Calculated properties

erbium orthoferrite in Pnma; r2SCAN+D3 (remark: 4f levels left out); calculated direct gap E$_g$^dir 1.63 eV; vs experiment: ErFeO3 (Pnma): band gap = 2.1 eV (nanostructure)
AlB2-type chromium diboride; RPBE; C$_{33}$ 396 GPa; C$_{44}$ 141 GPa; C$_{66}$ 227 GPa; vs experiment: C33 = 343.3 GPa (single crystal, 300 K, rectangular parallelepiped resonance), C44 = 143.1 GPa (single crystal, 300 K, rectangular parallelepiped resonance), C66 = 233.2 GPa (single crystal, 300 K, rectangular parallelepiped resonance)
α-bismuth telluride; revPBE+D3; formation enthalpy -0.2 eV per atom; vs experiment: formation enthalpy = -77.4 kJ/mol (298 K)
columbite-type nickel niobate; B3LYP; net magnetization 0.2 Bohr magnetons per atom
orthorhombic GeS2 in Fdd2; B3LYP (remark: it relaxed far from the starting structure); calculated VBM–CBM gap 3.5 eV; vs experiment: GeS2 (amorphous): optical gap = 3.07 eV (298 K, Tauc gap)
2H-tin disulfide; vdW-DF2 (remark: without LO-TO splitting); top zone-centre optical mode 294 cm-1; vs experiment: highest zone-centre phonon = 339 cm⁻¹ (single crystal, room-temperature far-infrared reflectivity)
indium(III) chloride in C2/m; SCAN; atomic volume 27 Å³/atom
BaB6 in Pm-3m; r2SCANh; isotropic modulus of rigidity 142 GPa; E$_{iso}$ 324 GPa; orientation-averaged Poisson's ratio 0.143; C$_{11}$ 403 GPa; C$_{12}$ 25.5 GPa; C$_{13}$ 25.5 GPa; vs experiment: Young's modulus = 385.4 GPa (293 K)
nickel tantalate in P4$_2$/mnm; DFT (PBE); formation enthalpy -2.4 eV per atom
BaV2O5(SeO3) in Pnma; B3LYP; calculated direct gap E$_g$^dir 3.62 eV; vs experiment: band gap = 2.13 eV (powder, UV-vis diffuse reflectance)
zircon erbium orthovanadate; vdW-DF3-opt2; length of lattice vector a 7.073 Å; cell parameter along the c axis 6.240 Å; vs experiment: a = 7.103, c = 6.305 Å (zircon)
cubic scandium oxide; r2SCANh; static dielectric constant ε$_0$ 15; vs experiment: static permittivity = 14